H14SiC4N2F6 (P-1): calculated and measured properties

Volume: calculated: r2SCAN+rVV10 7.86 Å³/atom | lab: 8.58 Å³/atom (296 K, diffraction)